Y2Al3BN6 [Cm], at 4.5 GPa; r²SCAN; theoretical bandgap 2.56 eV
4H diamond (C) [P6_3/mmc, No. 194]; PBEsol; theoretical bandgap 4.47 eV [experimental value: C (diamond, Fd-3m): band gap = 5.6 eV]
CdZnSSe [Cm]; PBEsol; theoretical bandgap 1.11 eV [experimental value: Cd0.5Zn0.5S0.5Se0.5 (wurtzite, P63mc): band gap = 2.43 eV (film, 300 K, optical transmission)]
1T-TiTe2 [P-3m1], +3% biaxial strain in the (0001) plane, other dimensions held; PBE+D3(BJ); theoretical bandgap 0.00 eV [experimental value: unstrained TiTe2 (P-3m1): band gap = 0 eV (metallic, no gap)]
BiRuFe2O6 [R3, No. 146]; PW91; theoretical bandgap 0.00 eV
AgTe2Se [I4/mmm, No. 139], -1.5% uniaxial strain along [001]; PBEsol; theoretical bandgap 0.00 eV
CsCl-type RbCl; PBEsol; theoretical bandgap 4.93 eV [experimental value: RbCl (Fm-3m): band gap = 8.3 eV]
CsBe2BO3F2 [R32, No. 155], at 5 GPa; LAK; theoretical bandgap 7.13 eV [experimental value: CsBe2BO3F2 (R32) at ambient pressure: optical gap = 8.23 eV (UV absorption edge)]
SnPbSi2Ge4 [I-4, No. 82], -2% biaxial strain in the (001) plane; HSE06; theoretical bandgap 0.47 eV
TiPTe3 [R-3, No. 148]; r²SCAN; theoretical bandgap 0.00 eV
Ti2W3Cu [C2], at 12 GPa; PBEsol; theoretical bandgap 0.00 eV
CaCuP [P6_3/mmc, No. 194], +0.5% biaxial strain in the (0001) plane; r²SCAN (remark: doubtful: the gap is so narrow that the bands may be crossed or inverted); theoretical bandgap 0.06 eV [experimental value: CaCuP (hexagonal, planar Cu-P sheets, P63/mmc): band gap = 0.9 eV (film, optical transmission and reflection)]
PbGe2SnTe5 [P3m1, No. 156], +2% biaxial strain in the (0001) plane; LDA; theoretical bandgap 0.00 eV
VW3 [Cmmm, No. 65], +1% biaxial strain in the (001) plane; PBE+SOC; theoretical bandgap 0.00 eV
ZrSn3S8 [R-3m, No. 166]; HSE06@PBE; theoretical bandgap 1.49 eV
MgCd2S3 [P6_3mc, No. 186]; PBEsol; theoretical bandgap 1.57 eV
CrN [P-6m2, No. 187]; PW91; theoretical bandgap 0.00 eV
Sn3GeSi2N8 [Pm], -3.6% biaxial strain in the (001) plane; PBEsol; theoretical bandgap 0.98 eV
MoS2, 2D slab, +1% biaxial strain in its plane; HSE06; theoretical bandgap 2.17 eV
InGaAlSb3 [Cc, No. 9]; HSE06@PBE; theoretical bandgap 0.92 eV
SrSc2HfO6 [P4/mmm, No. 123], at 3 GPa; BLYP; theoretical bandgap 1.58 eV
Zn2TiSnO6 [R3, No. 146]; GLLB-SC; theoretical bandgap 4.84 eV
Ba2YInSe5 [Cmc2_1, No. 36], -0.5% biaxial strain in the (001) plane; HSE06@PBE; theoretical bandgap 2.03 eV [experimental value: unstrained Ba2YInSe5 (Cmc21): band gap = 2.31 eV (powder, diffuse reflectance)]
CrMoO6 [P2_1/m, No. 11], -0.75% biaxial strain in the (001) plane; AM05; theoretical bandgap 1.33 eV